Relaxed structures from a DFT study of Li on Dy's site in Dy2O3 (Ia-3)

They can include metastable forms and reference structures, such as a clean host or a free molecule. Learned potentials proposed many of the starting structures, and made any amorphous part.

A periodic cell (Dy31LiO48, charge -1, net moment 1 μB), relaxed in HSE06 with forces of up to 0.19 eV/Å left:
80
Lattice="0 0 -10.5989 0 10.5989 0 10.5989 0 0" pbc="T T T"
Dy 5.299 0.006 -10.596
Dy 10.598 5.32 -10.595
O 3.813 1.382 -9.551
O 6.814 3.921 -9.562
O 1.509 6.663 -9.545
O 9.004 9.19 -9.495
O 9.537 1.433 -9.192
O 1.027 3.812 -9.225
O 6.325 6.786 -9.248
O 4.27 9.113 -9.23
O 6.666 1.035 -9.085
O 3.931 4.254 -9.087
O 9.211 6.453 -9.1
O 1.389 9.541 -9.082
Dy 5.307 2.65 -8.296
Dy 0.082 7.999 -8.285
Dy 2.971 0.001 -7.974
Dy 7.608 5.306 -7.962
Dy 8.286 0.073 -7.891
Dy 2.311 5.29 -7.95
Dy 0 2.616 -7.638
Dy 5.29 7.958 -7.617
O 1.372 1.046 -6.789
O 9.232 4.255 -6.822
O 3.927 6.343 -6.799
O 6.657 9.559 -6.79
O 4.26 1.509 -6.663
O 6.351 3.81 -6.672
O 1.049 6.802 -6.675
O 9.54 9.112 -6.697
O 6.79 6.668 -6.356
O 3.791 9.225 -6.352
O 9.102 1.391 -6.302
O 1.5 3.924 -6.348
Dy 2.642 2.297 -5.29
Dy 7.95 3.005 -5.287
Dy -0.001 5.289 -5.299
Dy 5.294 5.298 -5.3
Dy 2.646 7.611 -5.297
Dy 7.944 8.289 -5.305
Dy 0.008 10.597 -5.289
Dy 5.279 10.594 -5.287
O 6.793 1.372 -4.265
O 3.792 3.932 -4.253
O 9.084 6.65 -4.271
O 1.487 9.223 -4.286
O 1.027 1.494 -3.936
O 9.561 3.797 -3.925
O 4.25 6.799 -3.93
O 6.333 9.083 -3.934
O 3.916 1.038 -3.796
O 6.662 4.252 -3.797
O 1.366 6.341 -3.809
O 9.22 9.539 -3.825
Dy 5.289 2.632 -2.986
Dy 0.007 7.969 -2.974
Dy 8.306 5.269 -2.655
Dy 7.636 0.011 -2.64
Dy 2.978 5.306 -2.637
Dy 2.264 10.593 -2.599
Dy 0.004 2.597 -2.264
Dy 5.275 7.957 -2.311
O 9.193 1.089 -1.559
O 1.36 4.297 -1.475
O 6.652 6.323 -1.52
O 3.944 9.57 -1.499
O 6.331 1.492 -1.369
O 4.24 3.794 -1.375
O 9.527 6.78 -1.389
O 1.094 9.047 -1.419
O 1.553 1.413 -1.085
O 9.104 3.937 -1.01
O 3.798 6.673 -1.039
O 6.809 9.216 -1.042
Dy 7.893 7.55 -0.072
Li 0.242 0.137 -0.025
Dy 8.019 2.239 0
Dy 2.622 2.974 -0.007
Dy 5.278 5.273 -0.002
Dy 2.6 8.329 -0.007

A periodic cell (Dy31LiO48, charge +3, net moment 1 μB), relaxed in DD-RSH-CAM with forces of up to 0.26 eV/Å left:
80
Lattice="0 0 -10.5989 0 10.5989 0 10.5989 0 0" pbc="T T T"
Dy 5.282 0.026 -10.588
Dy 2.609 2.969 -10.593
Dy 10.582 5.324 -10.577
Dy 2.904 8.074 -10.575
O 1.001 9.529 -10.595
O 3.816 1.387 -9.519
O 6.855 3.892 -9.539
O 1.485 6.782 -9.469
O 9.442 10.068 -9.395
O 9.665 0.92 -9.299
O 0.962 3.789 -9.215
O 6.29 6.791 -9.245
O 4.149 9.111 -9.154
O 6.687 1.046 -9.074
O 3.919 4.277 -9.1
O 9.184 6.602 -9.043
Dy 5.324 2.69 -8.291
Dy 10.569 7.965 -8.208
Dy 2.303 5.289 -7.932
Dy 7.608 5.306 -7.936
Dy 3.128 0.104 -7.839
Dy 8.15 0.059 -7.706
Dy 0.05 2.603 -7.583
Dy 5.262 7.9 -7.563
O 9.243 4.225 -6.851
O 1.37 0.918 -6.844
O 3.874 6.334 -6.754
O 6.353 3.816 -6.665
O 0.998 6.835 -6.677
O 9.491 9.096 -6.654
O 6.604 9.5 -6.73
O 4.291 1.481 -6.648
O 1.467 3.858 -6.377
O 9.134 1.402 -6.308
O 6.769 6.648 -6.34
O 3.776 9.23 -6.293
Dy 2.667 2.313 -5.277
Dy 7.94 3.006 -5.273
Dy 5.285 5.283 -5.284
Dy 10.584 5.265 -5.314
Dy 7.914 8.239 -5.267
Dy 2.634 7.608 -5.244
Dy 0.004 10.578 -5.228
Dy 5.296 10.562 -5.208
O 3.797 3.9 -4.251
O 6.806 1.359 -4.248
O 9.108 6.642 -4.237
O 1.473 9.206 -4.09
O 1.064 1.506 -3.96
O 9.55 3.817 -3.93
O 4.239 6.783 -3.909
O 6.36 9.088 -3.889
O 3.927 1.052 -3.768
O 6.666 4.26 -3.772
O 1.35 6.307 -3.817
O 9.218 9.505 -3.799
Dy 5.317 2.649 -2.969
Dy 10.522 7.864 -3.038
Dy 2.98 5.252 -2.656
Dy 7.655 0.011 -2.629
Dy 2.356 0.083 -2.633
Dy 8.299 5.25 -2.629
Dy 0.017 2.669 -2.308
Dy 5.314 7.931 -2.338
O 9.221 1.138 -1.565
O 6.711 6.36 -1.47
O 3.901 9.486 -1.461
O 4.227 3.752 -1.367
O 1.352 4.332 -1.43
O 6.349 1.494 -1.334
O 9.55 6.842 -1.334
O 1.071 8.985 -1.159
O 1.508 1.405 -1.112
O 3.884 6.577 -1.067
O 9.107 3.94 -0.971
O 6.803 9.249 -0.989
Li 10.541 0.523 -0.365
Dy 7.846 7.587 -0.063
Dy 7.977 2.209 -0.027
Dy 5.348 5.187 -0.017

A periodic cell (Dy31LiO48, charge +2), relaxed in DD-RSH-CAM with forces of up to 0.27 eV/Å left:
80
Lattice="0 0 -10.5989 0 10.5989 0 10.5989 0 0" pbc="T T T"
Dy 0.01 5.282 -10.582
Dy 7.971 7.644 -10.574
Dy 8.026 2.293 -10.522
Dy 2.677 3.007 -10.522
Dy 2.789 8.242 -10.437
Li 10.465 10.498 -9.852
O 3.78 1.343 -9.613
O 6.837 3.885 -9.562
O 1.512 6.642 -9.576
O 9.068 9.194 -9.47
O 9.534 1.467 -9.175
O 1.06 3.8 -9.225
O 6.349 6.769 -9.233
O 4.324 9.087 -9.209
O 1.405 9.492 -9.192
O 6.657 1.024 -9.111
O 3.922 4.223 -9.134
O 9.241 6.309 -9.135
Dy 5.314 2.629 -8.294
Dy 0 7.965 -8.329
Dy 7.63 5.284 -7.963
Dy 2.959 10.584 -7.973
Dy 2.317 5.298 -7.943
Dy 8.299 10.578 -7.947
Dy 0.006 2.6 -7.629
Dy 5.333 7.919 -7.587
O 1.387 1.009 -6.781
O 9.234 4.214 -6.829
O 3.938 6.332 -6.788
O 6.675 9.531 -6.78
O 4.258 1.478 -6.705
O 6.345 3.783 -6.689
O 1.07 6.806 -6.682
O 9.597 9.091 -6.638
O 1.517 3.921 -6.357
O 9.141 1.342 -6.295
O 6.822 6.647 -6.342
O 3.778 9.218 -6.342
Dy 0.006 5.288 -5.388
Dy 2.69 2.334 -5.349
Dy 7.951 2.966 -5.335
Dy 5.316 5.279 -5.305
Dy 2.668 7.588 -5.291
Dy 7.945 8.286 -5.334
Dy 0.006 10.593 -5.295
Dy 5.311 10.593 -5.343
O 6.815 1.338 -4.257
O 9.119 6.668 -4.265
O 3.851 3.895 -4.24
O 1.515 9.181 -4.054
O 9.541 3.841 -3.984
O 1.111 1.526 -3.935
O 4.257 6.767 -3.924
O 6.342 9.101 -3.918
O 3.961 1.038 -3.798
O 6.697 4.236 -3.809
O 1.364 6.281 -3.811
O 9.24 9.515 -3.795
Dy 10.516 7.826 -3.092
Dy 5.369 2.641 -2.977
Dy 2.394 0.066 -2.76
Dy 3.025 5.264 -2.654
Dy 8.264 5.295 -2.658
Dy 7.6 10.514 -2.698
Dy 0.03 2.812 -2.453
Dy 5.271 7.92 -2.301
O 9.543 0.954 -1.557
O 1.42 4.167 -1.495
O 6.687 6.349 -1.513
O 6.516 1.461 -1.385
O 4.268 3.736 -1.357
O 9.636 6.848 -1.364
O 3.758 9.51 -1.45
O 0.107 0.259 -1.173
O 1.186 1.176 -1.074
O 9.124 3.888 -1.11
O 6.747 9.209 -1.075
O 3.824 6.632 -1.029
Dy 5.336 0.013 -0.009
Dy 5.351 5.265 -0.022

A periodic cell (Dy31LiO48, charge +1, net moment 1 μB), relaxed in DD-RSH-CAM with forces of up to 0.22 eV/Å left:
80
Lattice="0 0 -10.5989 0 10.5989 0 10.5989 0 0" pbc="T T T"
Dy 5.302 0.013 -10.593
Dy 7.988 2.281 -10.596
Dy 2.635 2.978 -10.593
Dy 7.943 7.626 -10.579
Dy 2.827 8.129 -10.597
O 0.782 9.556 -10.553
O 3.811 1.373 -9.518
O 6.81 3.907 -9.541
O 1.473 6.786 -9.491
O 9.048 9.102 -9.406
O 9.544 1.53 -9.227
O 1.067 3.847 -9.212
O 6.313 6.795 -9.219
O 4.108 9.095 -9.159
O 6.661 1.014 -9.101
O 3.947 4.27 -9.087
O 9.209 6.277 -9.072
Dy 5.336 2.663 -8.3
Dy 10.451 7.835 -8.272
Dy 8.345 0.004 -7.991
Dy 2.321 5.311 -7.925
Dy 7.589 5.262 -7.925
Dy 3.122 0.098 -7.837
Dy 10.591 2.63 -7.64
Dy 5.311 7.937 -7.57
O 1.382 0.952 -6.862
O 9.232 4.242 -6.791
O 3.926 6.362 -6.756
O 6.686 9.555 -6.786
O 4.283 1.483 -6.659
O 6.345 3.784 -6.649
O 1.041 6.799 -6.642
O 9.605 9.091 -6.635
O 1.519 3.908 -6.351
O 9.15 1.361 -6.315
O 6.803 6.669 -6.335
O 3.815 9.248 -6.287
Dy 2.666 2.328 -5.291
Dy 7.973 2.97 -5.286
Dy 0.015 5.261 -5.298
Dy 5.313 5.295 -5.281
Dy 2.646 7.619 -5.253
Dy 7.956 8.302 -5.304
Dy 0.008 10.592 -5.267
Dy 5.365 10.589 -5.252
O 3.815 3.91 -4.254
O 6.828 1.36 -4.215
O 9.125 6.675 -4.245
O 1.5 9.216 -4.078
O 1.079 1.519 -3.958
O 9.559 3.809 -3.922
O 4.25 6.78 -3.91
O 6.368 9.088 -3.914
O 3.946 1.053 -3.79
O 6.688 4.252 -3.789
O 1.368 6.333 -3.786
O 9.232 9.535 -3.798
Dy 5.331 2.647 -2.973
Dy 10.53 7.891 -3.034
Dy 2.998 5.26 -2.658
Dy 7.658 0.004 -2.594
Dy 2.36 0.11 -2.631
Dy 8.298 5.284 -2.636
Dy 0.009 2.643 -2.299
Dy 5.337 7.932 -2.331
O 9.211 1.131 -1.532
O 1.383 4.287 -1.47
O 6.685 6.339 -1.501
O 3.884 9.494 -1.473
O 4.254 3.781 -1.369
O 6.312 1.464 -1.349
O 9.585 6.833 -1.346
O 1.518 1.411 -1.086
O 1.021 9.075 -1.136
O 9.114 3.959 -1.022
O 3.846 6.617 -1.046
O 6.766 9.217 -1.02
Li 10.415 0.653 -0.128
Dy 5.349 5.242 -0.007
Dy 0.003 5.281 -0.001

A periodic cell (Dy31LiO48), relaxed in DD-RSH-CAM with forces of up to 0.13 eV/Å left:
80
Lattice="0 0 -10.5989 0 10.5989 0 10.5989 0 0" pbc="T T T"
Dy 0.001 5.278 -10.584
Dy 7.925 7.624 -10.585
O 1.101 9.564 -9.978
O 3.831 1.384 -9.558
O 6.823 3.912 -9.554
O 1.516 6.7 -9.534
O 8.939 9.157 -9.449
O 9.525 1.517 -9.202
O 1.057 3.827 -9.203
O 6.305 6.783 -9.227
O 4.191 9.102 -9.183
O 6.655 1.029 -9.107
O 3.952 4.278 -9.091
O 9.231 6.337 -9.082
Dy 10.527 7.984 -8.426
Dy 5.329 2.666 -8.307
Dy 8.318 0.01 -7.978
Dy 3.058 0.082 -7.946
Dy 2.311 5.31 -7.93
Dy 7.61 5.284 -7.948
Dy 10.589 2.615 -7.635
Dy 5.31 7.939 -7.581
O 1.373 0.956 -6.854
O 9.228 4.242 -6.801
O 3.923 6.364 -6.767
O 6.67 9.551 -6.783
O 4.249 1.467 -6.7
O 6.351 3.786 -6.662
O 1.035 6.843 -6.694
O 9.622 9.102 -6.682
O 9.144 1.362 -6.287
O 1.503 3.918 -6.333
O 6.811 6.661 -6.337
O 3.769 9.252 -6.343
Dy 2.649 2.299 -5.301
Dy 7.975 2.981 -5.284
Dy 0 5.306 -5.323
Dy 5.302 5.289 -5.298
Dy 2.623 7.631 -5.274
Dy 7.977 8.298 -5.328
Dy 0.017 10.581 -5.267
Dy 5.318 10.583 -5.277
O 6.798 1.362 -4.25
O 3.81 3.9 -4.271
O 9.135 6.698 -4.216
O 1.064 1.5 -3.954
O 6.366 9.082 -3.951
O 1.489 9.208 -4.042
O 9.57 3.824 -3.93
O 4.239 6.783 -3.946
O 3.924 1.037 -3.789
O 6.68 4.252 -3.796
O 1.351 6.356 -3.792
O 9.235 9.523 -3.803
Dy 5.315 2.639 -2.989
Dy 10.537 7.917 -2.955
Dy 2.987 5.268 -2.672
Dy 7.644 0.005 -2.626
Dy 2.332 0.081 -2.556
Dy 8.305 5.276 -2.637
Dy 5.33 7.924 -2.354
Dy 0.009 2.618 -2.279
O 9.213 1.081 -1.533
O 1.372 4.309 -1.479
O 6.68 6.331 -1.518
O 3.923 9.494 -1.494
O 6.324 1.469 -1.371
O 4.252 3.782 -1.385
O 9.562 6.802 -1.336
O 1.565 1.479 -1.122
O 3.851 6.611 -1.093
O 6.772 9.212 -1.068
O 9.111 3.938 -1.028
O 1.002 9.233 -0.812
Dy 5.322 0.002 -0.011
Li 10.381 0.3 -0.04
Dy 8.008 2.26 -0.005
Dy 2.632 2.997 0.001
Dy 5.342 5.243 -0.027
Dy 2.815 8.165 -0.001

A periodic cell (Dy31LiO48, charge -1, net moment 1 μB), relaxed in DD-RSH-CAM with forces of up to 0.26 eV/Å left:
80
Lattice="0 0 -10.5989 0 10.5989 0 10.5989 0 0" pbc="T T T"
Dy 5.298 0.004 -10.598
O 6.807 3.922 -9.558
O 3.813 1.379 -9.55
O 1.505 6.663 -9.548
O 8.981 9.189 -9.491
O 9.521 1.464 -9.18
O 1.034 3.815 -9.223
O 6.328 6.782 -9.243
O 4.269 9.114 -9.227
O 6.665 1.04 -9.092
O 3.93 4.254 -9.093
O 9.21 6.442 -9.11
O 1.388 9.531 -9.08
Dy 5.303 2.647 -8.295
Dy 0.082 7.985 -8.283
Dy 2.969 0.001 -7.975
Dy 7.612 5.301 -7.961
Dy 8.284 0.091 -7.887
Dy 2.311 5.291 -7.95
Dy 0.003 2.624 -7.636
Dy 5.291 7.958 -7.616
O 1.373 1.048 -6.785
O 9.231 4.255 -6.815
O 3.927 6.345 -6.795
O 6.66 9.557 -6.788
O 4.256 1.504 -6.664
O 6.352 3.809 -6.673
O 1.048 6.803 -6.676
O 9.535 9.12 -6.707
O 6.789 6.668 -6.36
O 3.794 9.223 -6.355
O 9.109 1.392 -6.299
O 1.502 3.93 -6.344
Dy 0.01 -0.001 -5.286
Dy 2.644 2.301 -5.291
Dy 7.95 3.003 -5.284
Dy 5.295 5.296 -5.3
Dy 10.598 5.291 -5.298
Dy 2.645 7.611 -5.296
Dy 7.946 8.287 -5.307
Dy 5.279 10.594 -5.288
O 6.789 1.371 -4.263
O 3.798 3.93 -4.251
O 9.088 6.655 -4.271
O 1.484 9.223 -4.285
O 1.032 1.49 -3.934
O 9.56 3.801 -3.922
O 4.251 6.798 -3.929
O 6.337 9.086 -3.934
O 3.914 1.038 -3.798
O 6.664 4.248 -3.799
O 1.367 6.343 -3.812
O 9.217 9.537 -3.828
Dy 5.287 2.631 -2.985
Dy 0.009 7.968 -2.975
Dy 8.307 5.27 -2.659
Dy 7.634 0.013 -2.638
Dy 2.978 5.304 -2.64
Dy 2.264 10.59 -2.596
Dy 0.002 2.596 -2.266
Dy 5.277 7.959 -2.31
O 9.187 1.096 -1.557
O 1.365 4.289 -1.477
O 6.655 6.324 -1.517
O 3.945 9.567 -1.497
O 6.328 1.484 -1.371
O 4.238 3.796 -1.374
O 9.53 6.775 -1.391
O 1.1 9.041 -1.422
O 1.543 1.409 -1.08
O 9.108 3.939 -1.016
O 3.801 6.672 -1.044
O 6.809 9.214 -1.043
Dy 7.889 7.538 -0.077
Li 0.262 0.162 -0.022
Dy 8.017 2.249 -0.003
Dy 2.623 2.97 -0.007
Dy 0.003 5.311 -0.001
Dy 5.28 5.272 -0.003
Dy 2.602 8.329 -0.009

A periodic cell (Dy31LiO48, charge -2), relaxed in DD-RSH-CAM with forces of up to 0.10 eV/Å left:
80
Lattice="0 0 -10.5989 0 10.5989 0 10.5989 0 0" pbc="T T T"
Li 0.016 0.039 -10.556
Dy 7.971 7.629 -10.595
Dy 2.593 8.331 -10.595
O 6.796 3.918 -9.564
O 1.493 6.662 -9.566
O 3.813 1.38 -9.546
O 9.03 9.173 -9.492
O 9.5 1.556 -9.184
O 1.053 3.813 -9.221
O 6.347 6.789 -9.232
O 4.281 9.114 -9.224
O 6.661 1.035 -9.106
O 3.936 4.259 -9.093
O 9.223 6.316 -9.116
O 1.414 9.508 -9.051
Dy 5.308 2.643 -8.298
Dy 10.591 8.01 -8.337
Dy 8.33 0.006 -8.007
Dy 2.302 5.309 -7.959
Dy 7.614 5.286 -7.967
Dy 2.966 10.592 -7.974
Dy 10.589 2.627 -7.633
Dy 5.312 7.963 -7.618
O 1.378 1.056 -6.787
O 9.225 4.248 -6.795
O 3.933 6.35 -6.803
O 6.678 9.561 -6.797
O 4.259 1.508 -6.664
O 6.351 3.798 -6.667
O 1.036 6.795 -6.683
O 9.565 9.105 -6.661
O 6.799 6.665 -6.355
O 3.807 9.227 -6.353
O 9.111 1.377 -6.319
O 1.507 3.937 -6.342
Dy 10.597 0.001 -5.3
Dy 2.642 2.301 -5.293
Dy 7.962 2.984 -5.286
Dy 5.298 5.299 -5.302
Dy 10.595 5.298 -5.304
Dy 2.633 7.614 -5.317
Dy 7.954 8.296 -5.311
Dy 5.296 10.598 -5.302
O 6.787 1.369 -4.253
O 9.087 6.658 -4.265
O 1.484 9.223 -4.289
O 3.796 3.934 -4.249
O 1.035 1.495 -3.938
O 9.561 3.803 -3.922
O 4.246 6.799 -3.937
O 6.336 9.089 -3.941
O 3.917 1.037 -3.804
O 6.662 4.247 -3.801
O 1.369 6.346 -3.815
O 9.217 9.543 -3.816
Dy 5.285 2.635 -2.987
Dy 0.005 7.968 -2.974
Dy 7.63 0.006 -2.63
Dy 2.982 5.315 -2.637
Dy 8.294 5.288 -2.646
Dy 2.263 10.588 -2.593
Dy 0.002 2.59 -2.269
Dy 5.288 7.956 -2.307
O 9.171 1.107 -1.568
O 1.375 4.279 -1.49
O 6.659 6.337 -1.512
O 3.94 9.567 -1.496
O 6.313 1.485 -1.379
O 4.246 3.807 -1.375
O 9.542 6.784 -1.385
O 1.119 9.018 -1.438
O 1.553 1.417 -1.098
O 6.784 9.217 -1.058
O 9.105 3.94 -1.034
O 3.804 6.679 -1.039
Dy 5.3 0 -0.002
Dy 8.006 2.264 -0.012
Dy 2.626 2.968 -0.009
Dy 0.001 5.301 -0.004
Dy 5.299 5.297 -0.003

A periodic cell (Dy31LiO48, charge -1, net moment 1 μB), relaxed in DD-RSH-CAM with forces of up to 0.19 eV/Å left:
80
Lattice="0 0 -10.5989 0 10.5989 0 10.5989 0 0" pbc="T T T"
O 6.794 3.923 -9.565
O 3.823 1.39 -9.533
O 1.476 6.706 -9.538
O 9.111 9.165 -9.506
O 9.522 1.537 -9.22
O 1.059 3.829 -9.229
O 6.341 6.81 -9.239
O 4.162 9.111 -9.211
O 6.662 1.023 -9.11
O 3.94 4.267 -9.097
O 9.201 6.288 -9.117
O 1.417 9.475 -8.97
Dy 5.327 2.662 -8.309
Dy 10.495 7.878 -8.286
Dy 8.347 -0.001 -8.02
Dy 2.309 5.307 -7.953
Dy 7.592 5.281 -7.957
Dy 3.07 0.075 -7.891
Dy 10.589 2.633 -7.649
Dy 5.296 7.96 -7.618
O 1.388 1.042 -6.817
O 9.226 4.256 -6.8
O 3.928 6.358 -6.796
O 6.676 9.559 -6.811
O 4.28 1.52 -6.653
O 6.348 3.799 -6.668
O 1.034 6.783 -6.666
O 9.556 9.086 -6.665
O 6.79 6.673 -6.36
O 9.116 1.372 -6.344
O 1.509 3.927 -6.348
O 3.822 9.245 -6.33
Dy 5.326 0 -5.276
Dy 2.64 2.309 -5.279
Dy 7.965 2.98 -5.297
Dy 0.004 5.283 -5.288
Dy 5.3 5.3 -5.301
Dy 2.636 7.618 -5.302
Dy 7.95 8.294 -5.306
Dy 10.596 10.594 -5.307
O 3.8 3.927 -4.255
O 9.091 6.66 -4.268
O 1.485 9.23 -4.28
O 6.805 1.372 -4.24
O 1.032 1.495 -3.945
O 9.555 3.796 -3.925
O 4.249 6.797 -3.935
O 6.349 9.092 -3.932
O 3.922 1.04 -3.8
O 6.666 4.248 -3.805
O 1.375 6.349 -3.806
O 9.22 9.55 -3.818
Dy 5.293 2.636 -2.983
Dy 0.003 7.971 -2.977
Dy 2.987 5.295 -2.655
Dy 8.295 5.29 -2.652
Dy 2.262 0 -2.595
Dy 7.63 0.005 -2.626
Dy 0.002 2.605 -2.278
Dy 5.308 7.948 -2.321
O 9.181 1.098 -1.552
O 1.376 4.278 -1.493
O 6.666 6.342 -1.512
O 3.944 9.547 -1.508
O 6.308 1.477 -1.367
O 4.248 3.805 -1.374
O 9.547 6.785 -1.384
O 1.109 9.034 -1.416
O 1.52 1.407 -1.08
O 3.801 6.671 -1.058
O 9.105 3.939 -1.039
O 6.783 9.221 -1.041
Li 10.405 0.222 -0.209
Dy 2.623 8.272 -0.083
Dy 7.994 2.275 -0.009
Dy 2.625 2.967 -0.012
Dy 0.001 5.293 -0.02
Dy 5.307 5.294 -0.01
Dy 7.974 7.632 -0.011
Dy 5.288 10.597 -0.006

A periodic cell (Dy31LiO48, charge -1, net moment 1 μB), relaxed in HSE06 with forces of up to 0.17 eV/Å left:
80
Lattice="0 0 -10.5989 0 10.5989 0 10.5989 0 0" pbc="T T T"
Dy 5.309 0.017 -10.597
Dy 0.003 5.303 -10.592
Dy 7.964 7.644 -10.583
Dy 2.708 8.299 -10.524
Li 10.382 0.197 -10.423
O 3.81 1.383 -9.552
O 6.806 3.925 -9.557
O 1.516 6.668 -9.562
O 9.06 9.22 -9.525
O 9.509 1.547 -9.186
O 1.046 3.814 -9.219
O 6.337 6.802 -9.225
O 4.305 9.109 -9.207
O 6.66 1.034 -9.099
O 3.94 4.273 -9.087
O 9.228 6.339 -9.109
O 1.423 9.513 -9.125
Dy 10.596 8.017 -8.351
Dy 5.306 2.652 -8.299
Dy 2.967 0.009 -7.98
Dy 8.329 0.008 -7.994
Dy 2.3 5.306 -7.95
Dy 7.614 5.296 -7.963
Dy 10.591 2.624 -7.628
Dy 5.316 7.957 -7.59
O 1.374 1.032 -6.79
O 9.227 4.244 -6.806
O 3.926 6.355 -6.793
O 6.675 9.568 -6.797
O 4.257 1.511 -6.669
O 6.346 3.8 -6.665
O 1.038 6.817 -6.676
O 9.583 9.107 -6.661
O 9.118 1.366 -6.302
O 1.508 3.932 -6.344
O 6.803 6.668 -6.343
O 3.78 9.238 -6.34
Dy -0.001 0.008 -5.284
Dy 5.301 0.007 -5.306
Dy 2.648 2.313 -5.309
Dy 7.962 2.988 -5.292
Dy 0 5.281 -5.323
Dy 5.299 5.299 -5.3
Dy 2.642 7.609 -5.294
Dy 7.942 8.312 -5.325
O 6.794 1.374 -4.255
O 3.798 3.932 -4.256
O 9.08 6.658 -4.274
O 1.497 9.211 -4.161
O 1.047 1.511 -3.941
O 9.562 3.799 -3.923
O 4.248 6.798 -3.928
O 6.332 9.093 -3.942
O 3.924 1.052 -3.795
O 6.671 4.259 -3.796
O 1.357 6.329 -3.815
O 9.212 9.536 -3.815
Dy 10.535 7.899 -3.051
Dy 5.303 2.653 -2.991
Dy 7.628 0.017 -2.626
Dy 2.317 0.079 -2.609
Dy 2.988 5.299 -2.638
Dy 8.294 5.279 -2.639
Dy -0.001 2.599 -2.258
Dy 5.298 7.953 -2.306
O 9.192 1.081 -1.524
O 1.369 4.287 -1.488
O 6.673 6.345 -1.511
O 3.907 9.547 -1.485
O 6.316 1.499 -1.374
O 4.254 3.802 -1.374
O 9.559 6.819 -1.38
O 1.125 8.982 -1.425
O 1.562 1.422 -1.1
O 6.78 9.229 -1.056
O 9.099 3.946 -1.027
O 3.813 6.667 -1.036
Dy 7.994 2.274 -0.001
Dy 2.629 2.983 -0.003
Dy 5.315 5.288 -0.005

A periodic cell (Dy31LiO48, charge -2), relaxed in DD-RSH-CAM with forces of up to 0.15 eV/Å left:
80
Lattice="0 0 -10.5989 0 10.5989 0 10.5989 0 0" pbc="T T T"
Dy 5.301 5.301 -10.597
Dy 7.974 7.628 -10.59
Dy 2.593 8.336 -10.592
O 6.799 3.923 -9.558
O 1.497 6.66 -9.569
O 3.813 1.381 -9.545
O 9.053 9.186 -9.509
O 9.497 1.567 -9.174
O 1.055 3.811 -9.22
O 6.349 6.795 -9.225
O 4.289 9.113 -9.226
O 6.664 1.032 -9.104
O 3.941 4.264 -9.086
O 9.225 6.319 -9.111
O 1.437 9.487 -9.023
Dy 5.312 2.643 -8.3
Dy 0 8.004 -8.334
Dy 8.339 0.009 -8.007
Dy 2.299 5.308 -7.958
Dy 7.615 5.292 -7.963
Dy 2.98 10.59 -7.965
Dy 10.592 2.633 -7.624
Dy 5.31 7.966 -7.611
O 1.383 1.055 -6.789
O 9.228 4.256 -6.79
O 3.933 6.349 -6.799
O 6.682 9.56 -6.798
O 4.268 1.514 -6.658
O 6.351 3.802 -6.667
O 1.044 6.798 -6.676
O 9.569 9.105 -6.664
O 9.115 1.376 -6.315
O 1.514 3.939 -6.335
O 6.802 6.669 -6.348
O 3.811 9.226 -6.342
Dy 0.003 0.002 -5.3
Dy 5.303 0 -5.299
Dy 2.645 2.299 -5.292
Dy 7.966 2.987 -5.291
Dy 0.004 5.301 -5.299
Dy 5.301 5.301 -5.3
Dy 2.64 7.613 -5.305
Dy 7.959 8.304 -5.307
O 6.795 1.374 -4.253
O 9.092 6.664 -4.261
O 1.488 9.224 -4.284
O 3.803 3.932 -4.248
O 1.034 1.496 -3.937
O 9.561 3.804 -3.921
O 4.255 6.798 -3.93
O 6.34 9.089 -3.937
O 3.924 1.043 -3.8
O 6.67 4.254 -3.801
O 1.375 6.346 -3.806
O 9.224 9.546 -3.811
Dy 5.297 2.638 -2.985
Dy 0.014 7.971 -2.97
Dy 7.63 0.008 -2.63
Dy 2.988 5.312 -2.633
Dy 8.303 5.293 -2.641
Dy 2.266 10.591 -2.595
Dy 0.004 2.592 -2.265
Dy 5.291 7.96 -2.298
O 9.184 1.09 -1.549
O 1.375 4.283 -1.489
O 6.663 6.34 -1.51
O 3.938 9.57 -1.492
O 6.321 1.488 -1.375
O 4.257 3.808 -1.373
O 9.548 6.789 -1.379
O 1.091 9.05 -1.414
O 1.566 1.427 -1.106
O 6.79 9.221 -1.052
O 9.107 3.938 -1.033
O 3.806 6.68 -1.037
Dy 5.302 0.002 0.001
Dy 8.007 2.268 -0.004
Dy 2.633 2.977 -0.008
Dy 0.003 5.301 0.001
Li 10.556 10.584 -0.038
